Relaxed structures from a DFT study of Re on Si's site in ZrSiO4 (I41/amd)

They can include metastable forms and reference structures, such as a clean host or a free molecule. Learned potentials proposed many of the starting structures, and made any amorphous part.

A periodic cell (O64ReSi15Zr16, charge -4, net moment 1 μB), relaxed in DD-RSH-CAM:
96
Lattice="6.6226 -6.6226 5.988 6.6226 6.6226 5.988 -6.6226 -6.6226 5.988" pbc="T T T"
O 1.256 -1.719 2.575
O -1.124 -1.437 2.653
Zr 2.869 1.581 3.656
Si 0.118 -1.299 3.767
O 0.995 0.368 3.759
O 3.388 -0.481 4.11
O 3.334 -2.886 4.174
O 0.199 -2.65 4.77
Si 3.322 -1.649 5.208
Zr 0.032 -5.019 5.262
O -4.463 -4.97 5.576
O 2.144 -4.957 5.674
O 4.535 -4.968 5.656
O -2.083 -4.94 5.669
O 2.089 1.696 5.682
O 4.548 1.657 5.739
O 2.134 -1.578 6.299
O 4.528 -1.632 6.276
Zr 6.632 -1.617 6.627
Si -3.309 -4.969 6.702
Si 3.348 -4.962 6.746
Zr -0.036 -1.664 6.698
Si 3.313 1.68 6.734
Zr 6.661 5.043 6.727
O 6.712 -6.193 6.939
O 6.746 -3.674 6.883
O -0.003 -3.732 7.145
O 6.607 0.448 7.176
O 6.606 2.87 7.162
O -0.002 -6.125 7.281
O -3.388 -6.192 7.754
O 3.331 -6.163 7.821
O -3.403 -3.775 7.775
O 3.339 -3.748 7.801
O 3.314 0.469 7.817
O 3.321 2.885 7.82
Zr -3.313 -8.293 8.201
Zr 3.372 -8.245 8.228
Zr 3.369 -1.661 8.203
Si 6.63 1.669 8.236
Si -0.036 -4.889 8.287
Re 6.959 -4.801 8.45
O -1.2 -8.229 8.599
O 1.273 -8.202 8.642
O 5.454 -1.888 8.55
O -1.204 -1.701 8.648
O 7.863 -1.698 8.594
O 1.262 -1.71 8.65
O -1.25 -4.876 9.334
O 1.207 -4.878 9.328
Si 6.726 -2.623 9.345
O 5.42 1.698 9.309
O 7.853 1.658 9.297
O 5.336 -5.025 9.513
Si 0.017 -8.213 9.648
Si 0.028 -1.673 9.688
Zr 9.932 1.646 9.75
Zr 3.339 1.669 9.71
Zr 3.318 -4.964 9.791
O 3.368 -9.467 10.124
O 3.347 -2.861 10.141
O 9.87 -2.881 10.136
O 3.376 -0.447 10.111
O 3.32 -7.06 10.174
O 9.971 -0.457 10.158
O -0.007 -9.433 10.685
O -0.01 -7.016 10.749
O 0.023 -0.43 10.69
O 0.008 -2.84 10.806
O 6.503 -2.777 10.931
O 6.663 -0.276 11.01
O 6.063 -7.117 11.075
Zr 0.023 -11.588 11.201
Si 3.327 -8.283 11.224
Zr 6.541 -5.034 11.234
Zr -0.089 -4.915 11.217
Si 9.941 -1.68 11.214
Si 3.343 -1.645 11.196
O 2.038 -4.972 11.682
O 4.434 -4.937 11.733
O 2.076 -8.232 12.229
O 2.112 -1.665 12.227
O 11.16 -1.675 12.285
O 4.492 -1.623 12.316
O 8.769 -1.649 12.314
O 4.431 -8.426 12.39
Zr 6.633 -1.534 12.619
Si 3.229 -4.976 12.766
O 6.673 -6.205 13.242
O 6.616 -3.738 13.169
O 3.269 -6.195 13.822
O 3.264 -3.769 13.833
Zr 3.284 -8.315 14.225
Si 6.633 -4.936 14.223
O 5.404 -4.954 15.285
O 7.855 -4.92 15.289

A periodic cell (O64ReSi15Zr16, charge -5), relaxed in DD-RSH-CAM with forces of up to 0.20 eV/Å left:
96
Lattice="6.6226 -6.6226 5.988 6.6226 6.6226 5.988 -6.6226 -6.6226 5.988" pbc="T T T"
O 1.25 -1.696 2.575
O -1.134 -1.444 2.661
Zr 2.778 1.575 3.624
Si 0.105 -1.274 3.775
O 0.961 0.357 3.795
O 3.366 -0.498 4.102
O 3.332 -2.897 4.181
O 0.205 -2.635 4.766
Si 3.311 -1.653 5.208
Zr 0.028 -5.012 5.264
O -4.466 -5.008 5.567
O 2.14 -4.957 5.671
O 4.53 -4.97 5.651
O -2.087 -4.918 5.672
O 2.095 1.691 5.694
O 4.594 1.663 5.796
O 2.132 -1.583 6.307
O 4.524 -1.625 6.268
Zr 6.627 -1.611 6.637
Si -3.319 -4.991 6.699
Si 3.345 -4.968 6.742
Zr -0.039 -1.653 6.699
Si 3.323 1.678 6.733
Zr 6.66 5.074 6.73
O 6.686 -6.19 6.929
O 6.745 -3.655 6.887
O 0.013 -3.729 7.139
O 6.619 0.454 7.182
O 6.629 2.886 7.171
O 0.01 -6.123 7.284
O -3.318 -6.225 7.729
O 3.313 -6.18 7.799
O -3.485 -3.791 7.761
O 3.348 -3.749 7.787
O 3.314 0.468 7.825
O 3.315 2.884 7.824
Zr -3.317 -8.289 8.205
Zr 3.373 -8.248 8.23
Zr 3.385 -1.667 8.205
Si 6.635 1.678 8.234
Si -0.008 -4.884 8.289
Re 7.037 -4.751 8.474
O -1.196 -8.229 8.599
O 1.27 -8.206 8.639
O 5.458 -1.874 8.553
O -1.204 -1.708 8.645
O 7.858 -1.637 8.606
O 1.266 -1.71 8.654
O -1.207 -4.852 9.343
O 1.239 -4.875 9.316
Si 6.75 -2.638 9.332
O 5.422 1.707 9.307
O 7.854 1.661 9.301
O 5.309 -5.117 9.462
Si 0.018 -8.212 9.651
Si 0.029 -1.671 9.686
Zr 3.336 1.662 9.709
Zr 3.365 -4.98 9.78
Zr 9.936 1.644 9.75
O 3.355 -9.481 10.129
O 3.357 -2.861 10.134
O 9.875 -2.868 10.123
O 3.389 -0.449 10.116
O 3.31 -7.082 10.175
O 9.974 -0.451 10.165
O -0.008 -9.431 10.685
O -0.006 -7.015 10.748
O 0.014 -0.422 10.675
O 0.016 -2.829 10.81
O 6.496 -2.756 10.926
O 6.647 -0.271 11.005
O 6.022 -7.12 11.093
Zr 0.02 -11.587 11.225
Si 3.32 -8.298 11.229
Zr 6.528 -5.02 11.204
Zr -0.081 -4.906 11.213
Si 3.35 -1.653 11.194
Si 9.939 -1.682 11.212
O 2.038 -4.978 11.69
O 4.437 -4.925 11.737
O 2.071 -8.231 12.232
O 2.117 -1.663 12.223
O 8.764 -1.655 12.309
O 11.155 -1.68 12.285
O 4.497 -1.646 12.315
O 4.42 -8.458 12.398
Zr 6.63 -1.534 12.614
Si 3.227 -4.977 12.765
O 6.613 -3.731 13.171
O 6.674 -6.207 13.256
O 3.281 -6.198 13.821
O 3.262 -3.772 13.835
Zr 3.264 -8.321 14.228
Si 6.634 -4.931 14.222
O 5.403 -4.947 15.285
O 7.854 -4.913 15.289

A periodic cell (O64ReSi15Zr16, charge -1, net moment 4 μB), relaxed in DD-RSH-CAM with forces of up to 0.14 eV/Å left:
96
Lattice="6.6226 -6.6226 5.988 6.6226 6.6226 5.988 -6.6226 -6.6226 5.988" pbc="T T T"
O -1.183 -1.581 2.634
O 1.228 -1.628 2.689
Si 0.001 -1.638 3.738
Zr 3.294 1.627 3.819
O 3.325 -2.881 4.186
O 3.361 -0.467 4.159
O -0.009 -2.873 4.793
O -0.087 -0.482 4.868
Zr 0.001 -4.968 5.241
Si 3.308 -1.659 5.239
O 4.487 -5.054 5.613
O -4.486 -4.881 5.612
O -2.095 -4.959 5.687
O 2.095 -4.977 5.687
O 4.544 1.647 5.688
O 2.132 1.695 5.797
O 2.088 -1.643 6.294
O 4.5 -1.607 6.321
Si -3.329 -4.968 6.741
Si 3.33 -4.967 6.742
Zr -0.018 -1.676 6.715
Zr 6.595 -1.673 6.661
Zr 6.65 4.983 6.661
O 6.915 -6.252 6.821
O 6.331 -3.683 6.821
Si 3.364 1.669 6.798
O 0.003 -6.169 7.142
O -0.003 -3.766 7.142
O 6.615 0.445 7.168
O 6.631 2.865 7.167
O -3.34 -6.196 7.79
O 3.387 -6.151 7.846
O -3.387 -3.785 7.846
O 3.34 -3.739 7.79
O 3.356 0.454 7.861
O 3.389 2.886 7.857
Zr -3.31 -8.28 8.236
Zr 3.338 -8.252 8.233
Si 0 -4.968 8.23
Re 6.623 -4.968 8.234
Zr 3.31 -1.656 8.234
Si 6.623 1.655 8.237
O -1.201 -8.235 8.607
O 1.232 -8.202 8.612
O -1.231 -1.734 8.611
O 1.201 -1.701 8.607
O 7.806 -1.732 8.622
O 5.394 -1.686 8.677
O -1.21 -4.975 9.3
O 1.21 -4.96 9.301
O 5.422 1.658 9.326
O 7.824 1.652 9.326
O 7.908 -5.26 9.647
O 5.338 -4.676 9.647
Si 0.014 -8.227 9.67
Si -0.014 -1.709 9.67
Si 6.622 -1.675 9.726
Zr 3.328 -4.941 9.806
Zr 9.915 1.636 9.754
Zr 3.331 1.674 9.753
O 3.334 -9.456 10.135
O 3.262 -2.846 10.147
O 9.912 -0.479 10.135
O 3.318 -7.051 10.17
O 9.928 -2.885 10.17
O 3.298 -0.433 10.174
O 0.041 -9.458 10.671
O -0.041 -0.477 10.671
O -0.008 -7.047 10.78
O 0.008 -2.889 10.781
O 6.631 -0.44 10.781
O 6.709 -2.831 10.856
Zr 0 -11.59 11.132
Si 3.302 -8.269 11.228
Zr 0 -4.968 11.228
Si 3.314 -1.653 11.228
Si 9.944 -1.666 11.228
Zr 6.623 -4.968 11.323
O 2.079 -4.96 11.675
O 4.491 -5.009 11.785
O 2.083 -8.285 12.286
O 4.489 -8.301 12.321
O 2.123 -1.706 12.309
O 4.535 -1.67 12.283
O 11.162 -1.65 12.285
O 8.756 -1.634 12.321
Zr 6.642 -1.637 12.704
Si 3.259 -4.983 12.786
O 6.62 -6.193 13.175
O 6.625 -3.743 13.174
O 3.234 -6.199 13.845
O 3.267 -3.767 13.849
Zr 3.285 -8.306 14.223
Si 6.623 -4.968 14.222
O 5.397 -4.97 15.269
O 7.848 -4.965 15.269

A periodic cell (O64ReSi15Zr16, charge -3), relaxed in DD-RSH-CAM with forces of up to 0.20 eV/Å left:
96
Lattice="6.6226 -6.6226 5.988 6.6226 6.6226 5.988 -6.6226 -6.6226 5.988" pbc="T T T"
O -1.21 -1.678 2.661
O 1.214 -1.649 2.702
Si -0.012 -1.658 3.748
Zr 3.251 1.627 3.776
O 3.262 -2.88 4.175
O 3.383 -0.472 4.151
O 0.004 -2.872 4.816
O -0.079 -0.455 4.817
Zr -0.031 -4.976 5.221
Si 3.287 -1.659 5.239
O 2.032 -5.135 5.534
O -4.516 -4.968 5.659
O -2.117 -4.977 5.676
O 4.425 -4.936 5.687
O 2.188 1.641 5.737
O 4.579 1.632 5.699
O 2.046 -1.502 6.237
O 4.488 -1.73 6.32
Si -3.333 -4.979 6.749
Si 3.148 -4.952 6.699
Zr 6.62 -1.717 6.717
Zr 6.623 5.034 6.72
Zr 0.02 -1.652 6.753
Si 3.394 1.618 6.792
O 6.59 -3.692 7.038
O 6.676 -6.222 7.072
O -0.056 -3.772 7.145
O 6.63 0.452 7.146
O -0.017 -6.181 7.161
O 6.616 2.881 7.16
O 2.678 -3.644 7.475
O -3.305 -6.198 7.805
O 3.198 -6.154 7.78
O -3.342 -3.77 7.82
O 3.356 2.856 7.838
O 3.368 0.41 7.857
Zr -3.32 -8.282 8.246
Zr 3.316 -8.26 8.238
Si -0.016 -4.969 8.245
Zr 3.369 -1.869 8.231
Si 6.618 1.659 8.209
O -1.213 -8.275 8.646
O 1.213 -8.258 8.647
Re 6.078 -4.992 8.604
O 4.63 -3.857 8.589
O 1.206 -1.649 8.635
O -1.214 -1.69 8.657
O 7.86 -1.672 8.674
O 5.447 -1.508 8.663
O -1.239 -4.963 9.3
O 1.168 -5.006 9.34
O 5.425 1.661 9.317
O 7.835 1.658 9.264
O 7.892 -5.133 9.455
Si 0 -8.271 9.716
Si 0.01 -1.665 9.718
Si 6.638 -1.649 9.733
Zr 3.292 1.612 9.729
Zr 9.926 1.633 9.729
Zr 3.451 -4.965 9.757
O 3.335 -7.122 10.139
O 9.952 -0.478 10.137
O 3.309 -9.518 10.161
O 9.931 -2.883 10.168
O 3.171 -2.84 10.203
O 3.311 -0.431 10.205
O 0.013 -9.492 10.751
O -0.018 -7.083 10.803
O 0.011 -2.862 10.8
O -0.012 -0.45 10.773
O 6.63 -0.439 10.814
O 6.642 -2.819 10.856
Si 3.321 -8.308 11.227
Zr 0.028 -4.971 11.219
Si 9.932 -1.669 11.229
Zr -0.014 -11.577 11.344
Zr 6.742 -4.964 11.268
Si 3.281 -1.64 11.253
O 2.09 -4.989 11.705
O 4.531 -4.951 11.659
O 2.115 -8.283 12.303
O 4.521 -8.311 12.312
O 4.511 -1.674 12.307
O 8.724 -1.669 12.302
O 11.13 -1.646 12.308
O 2.102 -1.64 12.354
Si 3.323 -4.973 12.73
Zr 6.619 -1.657 12.729
O 6.591 -6.194 13.209
O 6.627 -3.736 13.217
O 3.34 -6.19 13.804
O 3.324 -3.764 13.811
Zr 3.317 -8.302 14.222
Si 6.613 -4.97 14.266
O 5.393 -4.966 15.328
O 7.843 -4.979 15.307

A periodic cell (O64ReSi15Zr16, charge -3, net moment 2 μB), relaxed in DD-RSH-CAM with forces of up to 0.12 eV/Å left:
96
Lattice="6.6226 -6.6226 5.988 6.6226 6.6226 5.988 -6.6226 -6.6226 5.988" pbc="T T T"
O -1.217 -1.683 2.686
O 1.21 -1.646 2.709
Si -0.01 -1.669 3.762
Zr 3.245 1.629 3.78
O 3.261 -2.881 4.177
O 3.378 -0.475 4.156
O 0.009 -2.904 4.81
O -0.034 -0.515 4.886
Zr -0.03 -4.981 5.228
Si 3.293 -1.664 5.245
O 2.039 -5.15 5.54
O -4.522 -4.988 5.658
O -2.12 -4.983 5.679
O 4.434 -4.928 5.685
O 2.17 1.633 5.741
O 4.567 1.636 5.697
O 4.501 -1.732 6.315
O 2.067 -1.514 6.263
Si -3.338 -4.983 6.75
Si 3.159 -4.955 6.698
Zr 6.629 -1.694 6.687
Zr 6.615 5.027 6.736
Zr 0.03 -1.666 6.762
Si 3.38 1.616 6.791
O 6.66 -3.647 6.963
O 6.627 -6.233 7.119
O -0.05 -3.782 7.149
O 6.634 0.469 7.132
O -0.017 -6.188 7.162
O 6.612 2.891 7.17
O 2.699 -3.649 7.475
O -3.316 -6.197 7.811
O 3.244 -6.147 7.789
O -3.344 -3.768 7.815
O 3.347 2.854 7.837
O 3.363 0.411 7.86
Zr -3.327 -8.278 8.249
Zr 3.315 -8.268 8.239
Si -0.015 -4.978 8.249
Zr 3.376 -1.867 8.236
Si 6.617 1.662 8.211
O -1.216 -8.259 8.625
O 1.212 -8.248 8.626
Re 6.084 -4.944 8.571
O 4.642 -3.809 8.647
O 1.211 -1.648 8.646
O 5.455 -1.476 8.649
O -1.21 -1.687 8.665
O 7.867 -1.663 8.672
O -1.239 -4.966 9.302
O 1.173 -5.008 9.339
O 7.835 1.649 9.265
O 5.423 1.651 9.317
O 7.889 -5.095 9.462
Si -0.003 -8.254 9.691
Si 0.013 -1.656 9.727
Si 6.639 -1.637 9.722
Zr 3.293 1.605 9.73
Zr 9.926 1.631 9.732
Zr 3.443 -4.973 9.772
O 3.33 -7.128 10.136
O 9.961 -0.478 10.14
O 3.303 -9.524 10.162
O 9.938 -2.884 10.169
O 3.145 -2.844 10.215
O 3.308 -0.435 10.204
O 0.005 -9.482 10.704
O -0.017 -7.071 10.786
O 0.007 -2.857 10.807
O 6.618 -2.842 10.809
O -0.005 -0.443 10.788
O 6.633 -0.446 10.818
Si 3.326 -8.312 11.226
Zr 0.023 -4.96 11.217
Zr 6.708 -5.021 11.238
Si 9.934 -1.671 11.229
Zr -0.016 -11.555 11.329
Si 3.268 -1.64 11.256
O 2.091 -4.989 11.705
O 4.526 -4.961 11.664
O 2.121 -8.269 12.297
O 4.524 -8.32 12.313
O 4.502 -1.676 12.303
O 8.72 -1.672 12.294
O 11.126 -1.652 12.316
O 2.093 -1.631 12.363
Si 3.318 -4.975 12.736
Zr 6.611 -1.666 12.708
O 6.588 -6.196 13.212
O 6.62 -3.742 13.197
O 3.34 -6.19 13.809
O 3.32 -3.764 13.812
Zr 3.321 -8.305 14.222
Si 6.61 -4.967 14.258
O 5.396 -4.96 15.327
O 7.837 -4.971 15.306

A periodic cell (O64ReSi15Zr16, charge -2, net moment 1 μB), relaxed in DD-RSH-CAM with forces of up to 0.17 eV/Å left:
96
Lattice="6.6226 -6.6226 5.988 6.6226 6.6226 5.988 -6.6226 -6.6226 5.988" pbc="T T T"
O -1.168 -1.795 2.661
O 1.245 -1.631 2.669
Si 0.026 -1.658 3.731
Zr 3.315 1.688 3.777
O 3.342 -2.831 4.142
O 3.332 -0.421 4.17
O 0.028 -2.854 4.823
O 0.028 -0.452 4.818
Zr -0.005 -4.947 5.216
Si 3.326 -1.635 5.231
O 2.065 -4.828 5.549
O -4.497 -4.953 5.654
O -2.096 -4.95 5.668
O 4.467 -4.992 5.688
O 2.193 1.677 5.736
O 4.588 1.685 5.688
O 2.117 -1.631 6.304
O 4.524 -1.649 6.313
Si 3.195 -4.972 6.699
Si -3.31 -4.948 6.745
Zr 6.637 -1.676 6.71
Zr 0.01 -1.641 6.723
Zr 6.636 5.014 6.704
Si 3.402 1.697 6.784
O 6.63 -6.234 7.025
O -0.011 -6.153 7.142
O 6.697 -3.685 7.076
O 6.651 2.866 7.134
O 0.01 -3.741 7.153
O 6.634 0.446 7.155
O 2.797 -6.239 7.584
O -3.316 -6.157 7.815
O 3.266 -3.767 7.781
O -3.282 -3.733 7.807
O 3.376 0.467 7.834
O 3.375 2.908 7.846
Zr -3.292 -8.251 8.221
Zr 3.357 -8.132 8.235
Si 0.012 -4.951 8.232
Zr 3.33 -1.651 8.229
Si 6.639 1.667 8.209
Re 6.238 -4.936 8.526
O 1.215 -8.29 8.624
O -1.199 -8.236 8.644
O -1.193 -1.652 8.628
O 1.23 -1.667 8.633
O 5.429 -1.64 8.649
O 7.855 -1.645 8.679
O 4.761 -5.988 8.761
O -1.202 -4.96 9.296
O 1.197 -4.914 9.333
O 5.444 1.669 9.31
O 7.858 1.67 9.261
O 7.939 -4.808 9.473
Si 0.02 -8.264 9.71
Zr 3.355 -4.966 9.722
Si 0.016 -1.654 9.701
Si 6.633 -1.635 9.73
Zr 3.318 1.697 9.731
Zr 9.949 1.684 9.714
O 3.339 -2.822 10.13
O 10.019 -2.83 10.145
O 3.327 -9.492 10.184
O 3.151 -7.095 10.177
O 3.325 -0.42 10.15
O 9.915 -0.42 10.151
O 0.027 -0.434 10.74
O 0.003 -9.472 10.77
O 0.027 -7.059 10.789
O -0.001 -2.845 10.791
O 6.587 -2.835 10.809
O 6.64 -0.42 10.796
Si 3.291 -8.284 11.24
Zr 0.038 -4.949 11.221
Si 3.334 -1.631 11.217
Si 9.936 -1.634 11.224
Zr 0.012 -11.594 11.291
Zr 6.755 -4.939 11.263
O 4.543 -4.974 11.603
O 2.112 -4.948 11.681
O 8.702 -1.748 12.244
O 2.115 -8.289 12.345
O 4.526 -8.248 12.287
O 2.128 -1.651 12.292
O 4.537 -1.621 12.298
O 11.131 -1.572 12.312
Si 3.356 -4.955 12.704
Zr 6.651 -1.643 12.729
O 6.646 -6.18 13.187
O 6.617 -3.74 13.182
O 3.353 -6.161 13.789
O 3.366 -3.741 13.782
Zr 3.321 -8.265 14.225
Si 6.636 -4.957 14.25
O 5.421 -4.958 15.317
O 7.861 -4.951 15.298

A periodic cell (O64ReSi15Zr16, charge -2, net moment 3 μB), relaxed in DD-RSH-CAM with forces of up to 0.14 eV/Å left:
96
Lattice="6.6226 -6.6226 5.988 6.6226 6.6226 5.988 -6.6226 -6.6226 5.988" pbc="T T T"
O -1.18 -1.748 2.66
O 1.246 -1.642 2.67
Si 0.022 -1.647 3.726
Zr 3.311 1.685 3.773
O 3.349 -2.836 4.144
O 3.334 -0.425 4.172
O 0.021 -2.847 4.816
O 0.036 -0.44 4.808
Zr 0.004 -4.942 5.218
Si 3.328 -1.639 5.232
O -4.48 -4.946 5.637
O 2.079 -4.822 5.567
O -2.085 -4.953 5.665
O 4.484 -5.004 5.7
O 2.193 1.677 5.734
O 4.585 1.679 5.696
O 4.524 -1.654 6.317
O 2.118 -1.638 6.304
Si 3.214 -4.98 6.711
Si -3.301 -4.948 6.739
Zr 6.641 -1.684 6.711
Zr 0.006 -1.632 6.71
Zr 6.641 5.024 6.689
Si 3.394 1.691 6.786
O 6.722 -6.259 6.981
O -0.013 -6.152 7.143
O 6.728 -3.672 7.062
O 6.646 2.862 7.134
O 0.007 -3.74 7.152
O 6.628 0.444 7.163
O 2.817 -6.243 7.602
O -3.313 -6.161 7.805
O 3.288 -3.779 7.805
O -3.276 -3.731 7.797
O 3.374 0.464 7.837
O 3.37 2.902 7.847
Zr -3.297 -8.251 8.221
Zr 3.335 -8.166 8.227
Si -0.01 -4.95 8.226
Zr 3.329 -1.65 8.226
Si 6.643 1.668 8.213
Re 6.232 -4.91 8.541
O 1.206 -8.293 8.624
O -1.205 -8.233 8.645
O -1.197 -1.666 8.613
O 1.23 -1.681 8.625
O 5.425 -1.658 8.662
O 7.856 -1.645 8.679
O 4.752 -5.896 8.829
O -1.213 -4.958 9.296
O 1.177 -4.927 9.33
O 5.445 1.677 9.31
O 7.86 1.676 9.268
O 7.964 -4.814 9.448
Si 0.012 -8.264 9.711
Si 0.011 -1.67 9.687
Si 6.638 -1.632 9.733
Zr 3.325 1.692 9.736
Zr 9.957 1.682 9.723
Zr 3.251 -4.966 9.757
O 3.326 -2.84 10.134
O 10.019 -2.83 10.145
O 3.325 -0.433 10.145
O 3.328 -9.488 10.174
O 3.124 -7.094 10.169
O 9.915 -0.42 10.152
O 0.013 -0.446 10.711
O 0.004 -9.475 10.766
O 0.019 -7.058 10.79
O -0.003 -2.858 10.781
O 6.643 -0.4 10.783
O 6.623 -2.792 10.858
Si 3.287 -8.28 11.232
Zr 0.015 -4.957 11.235
Zr 6.756 -4.906 11.243
Si 3.335 -1.64 11.216
Si 9.94 -1.633 11.224
Zr 0.026 -11.607 11.296
O 4.523 -4.965 11.589
O 2.099 -4.953 11.69
O 2.117 -8.289 12.341
O 4.525 -8.24 12.273
O 2.132 -1.669 12.287
O 8.716 -1.744 12.261
O 4.537 -1.622 12.295
O 11.136 -1.571 12.309
Si 3.356 -4.956 12.708
Zr 6.649 -1.64 12.729
O 6.639 -6.183 13.186
O 6.608 -3.736 13.192
O 3.356 -6.163 13.79
O 3.367 -3.743 13.785
Zr 3.318 -8.27 14.22
Si 6.633 -4.96 14.247
O 5.422 -4.962 15.32
O 7.86 -4.958 15.298

A periodic cell (O64ReSi15Zr16, charge -2, net moment 3 μB), relaxed in HSE06 with forces of up to 0.23 eV/Å left:
96
Lattice="6.6226 -6.6226 5.988 6.6226 6.6226 5.988 -6.6226 -6.6226 5.988" pbc="T T T"
O -1.192 -1.764 2.658
O 1.247 -1.645 2.667
Si 0.017 -1.65 3.726
Zr 3.309 1.682 3.764
O 3.345 -2.845 4.142
O 3.331 -0.421 4.169
O 0.019 -2.855 4.817
O 0.039 -0.433 4.806
Zr 0.004 -4.942 5.217
Si 3.325 -1.641 5.231
O -4.483 -4.951 5.634
O 2.076 -4.828 5.567
O -2.077 -4.957 5.664
O 4.499 -4.999 5.704
O 2.184 1.672 5.725
O 4.589 1.678 5.691
O 4.529 -1.656 6.316
O 2.111 -1.639 6.307
Si 3.219 -4.983 6.713
Si -3.3 -4.948 6.739
Zr 6.641 -1.679 6.713
Zr 0.004 -1.628 6.709
Zr 6.639 5.028 6.7
Si 3.391 1.686 6.78
O 6.739 -6.251 7.008
O -0.01 -6.157 7.144
O 6.744 -3.662 7.066
O 6.648 2.875 7.133
O 0.008 -3.73 7.151
O 6.631 0.44 7.16
O 2.828 -6.246 7.619
O -3.306 -6.167 7.807
O 3.292 -3.771 7.804
O -3.266 -3.72 7.792
O 3.374 0.453 7.833
O 3.364 2.906 7.842
Zr -3.301 -8.252 8.218
Zr 3.326 -8.187 8.232
Si -0.01 -4.947 8.226
Zr 3.328 -1.653 8.227
Si 6.643 1.671 8.211
Re 6.221 -4.896 8.547
O 1.209 -8.306 8.625
O -1.218 -8.23 8.646
O -1.205 -1.661 8.616
O 1.236 -1.674 8.629
O 5.417 -1.65 8.659
O 7.863 -1.637 8.681
O 4.771 -5.925 8.855
O -1.222 -4.954 9.297
O 1.182 -4.922 9.332
O 5.436 1.676 9.307
O 7.868 1.677 9.268
O 7.971 -4.806 9.421
Si 0.007 -8.266 9.712
Zr 3.258 -4.969 9.743
Si 0.01 -1.664 9.692
Si 6.636 -1.635 9.736
Zr 3.327 1.684 9.739
Zr 9.957 1.682 9.719
O 3.326 -2.85 10.135
O 10.019 -2.836 10.144
O 3.325 -0.427 10.144
O 3.324 -9.496 10.17
O 3.103 -7.091 10.162
O 9.914 -0.41 10.157
O 0.011 -0.433 10.724
O -0.004 -9.484 10.769
O 0.019 -7.05 10.79
O -0.003 -2.862 10.783
O 6.642 -0.394 10.786
O 6.623 -2.796 10.867
Si 3.284 -8.278 11.23
Zr 0.017 -4.951 11.234
Zr 6.75 -4.908 11.231
Si 3.332 -1.641 11.216
Si 9.942 -1.634 11.226
Zr 0.03 -11.6 11.302
O 4.535 -4.974 11.58
O 2.098 -4.953 11.683
O 2.11 -8.282 12.344
O 4.533 -8.233 12.267
O 2.122 -1.669 12.289
O 8.712 -1.75 12.267
O 4.543 -1.624 12.294
O 11.145 -1.578 12.311
Si 3.363 -4.957 12.703
Zr 6.643 -1.637 12.728
O 6.633 -6.19 13.186
O 6.6 -3.727 13.189
O 3.362 -6.169 13.79
O 3.373 -3.736 13.78
Zr 3.318 -8.269 14.218
Si 6.632 -4.958 14.245
O 5.415 -4.959 15.322
O 7.868 -4.956 15.295

A periodic cell (O64ReSi15Zr16, charge -2, net moment 3 μB), relaxed in DD-RSH-CAM with forces of up to 0.18 eV/Å left:
96
Lattice="6.6226 -6.6226 5.988 6.6226 6.6226 5.988 -6.6226 -6.6226 5.988" pbc="T T T"
O -1.188 -1.731 2.659
O 1.243 -1.64 2.67
Si 0.018 -1.641 3.724
Zr 3.317 1.683 3.771
O 3.345 -2.839 4.144
O 3.337 -0.427 4.173
O 0.015 -2.846 4.809
O 0.039 -0.438 4.809
Zr 0.003 -4.94 5.216
Si 3.327 -1.642 5.231
O -4.479 -4.953 5.639
O 2.078 -4.837 5.572
O -2.084 -4.956 5.667
O 4.485 -4.997 5.693
O 2.198 1.673 5.736
O 4.586 1.675 5.695
O 4.523 -1.655 6.317
O 2.118 -1.638 6.303
Si -3.301 -4.95 6.741
Si 3.221 -4.981 6.711
Zr 6.644 -1.686 6.709
Zr 0.005 -1.629 6.706
Zr 6.639 5.032 6.688
Si 3.396 1.686 6.786
O 6.712 -6.256 6.979
O -0.01 -6.153 7.143
O 0.009 -3.739 7.149
O 6.748 -3.668 7.059
O 6.642 2.864 7.137
O 6.628 0.443 7.165
O 2.843 -6.245 7.613
O -3.308 -6.165 7.804
O 3.283 -3.776 7.8
O -3.272 -3.731 7.795
O 3.377 0.461 7.839
O 3.37 2.895 7.848
Zr -3.303 -8.252 8.219
Zr 3.326 -8.183 8.228
Si -0.012 -4.95 8.223
Zr 3.328 -1.655 8.227
Si 6.642 1.667 8.213
Re 6.244 -4.88 8.549
O 1.203 -8.29 8.624
O -1.209 -8.233 8.645
O -1.197 -1.671 8.611
O 1.228 -1.684 8.622
O 5.424 -1.661 8.664
O 7.856 -1.641 8.681
O 4.77 -5.856 8.865
O -1.213 -4.957 9.295
O 1.174 -4.934 9.327
O 5.443 1.676 9.309
O 7.858 1.676 9.27
O 7.975 -4.808 9.445
Si 0.008 -8.264 9.711
Si 0.01 -1.673 9.684
Si 6.638 -1.634 9.736
Zr 3.322 1.687 9.742
Zr 9.953 1.681 9.72
Zr 3.239 -4.961 9.756
O 3.322 -2.842 10.135
O 10.017 -2.832 10.146
O 3.326 -0.436 10.143
O 9.919 -0.422 10.15
O 3.325 -9.492 10.173
O 3.125 -7.097 10.162
O 0.012 -0.447 10.706
O 0 -9.474 10.765
O 0.015 -7.057 10.788
O -0.001 -2.861 10.78
O 6.639 -0.398 10.782
O 6.63 -2.788 10.866
Si 3.288 -8.282 11.229
Zr 0.014 -4.958 11.239
Zr 6.761 -4.905 11.241
Si 3.333 -1.641 11.216
Si 9.939 -1.635 11.222
Zr 0.03 -11.608 11.3
O 4.52 -4.961 11.588
O 2.097 -4.957 11.692
O 2.117 -8.284 12.337
O 4.525 -8.239 12.27
O 2.129 -1.668 12.285
O 8.717 -1.738 12.262
O 4.536 -1.628 12.293
O 11.133 -1.584 12.308
Si 3.358 -4.957 12.708
Zr 6.645 -1.639 12.728
O 6.639 -6.182 13.188
O 6.613 -3.736 13.193
O 3.354 -6.164 13.79
O 3.36 -3.743 13.785
Zr 3.317 -8.275 14.215
Si 6.633 -4.96 14.249
O 5.421 -4.96 15.321
O 7.858 -4.959 15.301
